## GaAsO4 (space group I-4)
HSE06 results
calculated min. direct gap: 5.99 eV
theoretical density: 3.43 g cm⁻³
decomposition energy (negative if stable): -88 meV atom⁻¹
experiment: GaAsO4 (hexagonal, P3121): density = 4.2 g/cm³ (calculated from X-ray cell)

## niobium pyrophosphate (NbP₂O₇) (space group P1̄, triclinic)
r2SCAN results
remark: the magnetic order is undecided
largest atomic magnetic moment: 0.38 Bohr magnetons
net magnetization: 0.07 T
E(lowest non-FM order) − E(FM): 0.0 meV per magnetic atom

## inverse Heusler Fe₂CoGa
r2SCAN results
mean atomic volume: 12 Å^3/atom
experiment: Fe2CoGa (Fm-3m): volume = 11.99 Å³/atom (diffraction)

## PaPtPb (space group F4̄3m, cubic)
the learned potential PET-MAD, at its own relaxed structure and not DFT's results
volume after relaxation with a machine learning potential: 25.33 Å^3/atom
MLFF-predicted E_form after MLFF relaxation: -0.710 eV per atom
machine-learned force field energy above the hull of competing phases at MLFF-optimised geometries: 144 meV atom⁻¹

## RaSr3 (space group P63/mmc)
r2SCAN results
mean atomic volume: 61 Å^3/atom

## zinc germanium nitride (ZnGeN₂) (space group C222, orthorhombic)
the Wannier-Mott model (on r2SCAN's masses and permittivity) results
exciton radius in the hydrogenic Wannier-Mott model: 22.8 angstrom
E_b (Wannier-Mott): 0.056 eV

## spinel cadmium indium selenide
HSE06 results
calculated min. direct gap: 1.21 eV
theoretical density: 5.85 g cm⁻³
decomposition energy (negative if stable): 36 meV atom⁻¹
experiment: CdIn2Se4 (P-42m): density = 5.54 g/cm³ (direct experimental density, not x-ray); CdIn2Se4 (α, P-42m): smallest direct gap = 1.73 eV (absorption edge)

## BaPtBi (space group P6₃/mmc, hexagonal)
r2SCAN results
remark: the magnetic order is undecided
largest atomic magnetic moment: 0.09 Bohr magnetons
net magnetization: 0.03 T
modulus of the electron spin polarization P(E_F): 46 %
E(lowest non-FM order) − E(FM): 3 meV per magnetic atom

## Pb₂CdWO₆ (space group R3, rhombohedral)
HSE06 results
calculated electronic band gap: 3.8 eV

## CaMg₄Ge₃ (space group P4/mmm, tetragonal)
r2SCAN results
theoretical density: 3.37 g cm⁻³
decomposition energy (negative if stable): 37 meV atom⁻¹
cohesion energy: 2.99 eV per atom
density of states at the Fermi energy: 0.17 per eV per atom

## Th₃IrPt₂Al₃ (space group P6̄2m, hexagonal)
PBEsol results
net magnetization: 0.0 μ_B/atom

## KSc₂Cu₃P₄ (space group P3m1, trigonal)
r2SCAN+rVV10 results
solar-weighted absorptance of a planar surface: 56 %
−Re(ε)/Im(ε) at a wavelength of 1550 nm: 0.39
reflectivity R(λ = 1550 nm): 67 %
reflectance difference between polarizations at 1550 nm: 25 points

## ScRu₂Al₂ (space group I4/mmm, tetragonal)
PBEsol results
mean atomic volume: 15 Å^3/atom

## Mg₃Pd₂AuH₃ (space group Pmmm, orthorhombic)
PBE results
theoretical density: 7.14 g cm⁻³
decomposition energy (negative if stable): 51 meV atom⁻¹
cohesion energy: 2.83 eV per atom
density of states at the Fermi energy: 0.22 per eV per atom

## CoNiBe2 (space group P4/mmm)
r2SCAN results
E_f: -0.3 eV per atom

## RhIrBe₂ (space group Fm3̄m, cubic)
r2SCAN results
E_f: -0.6 eV per atom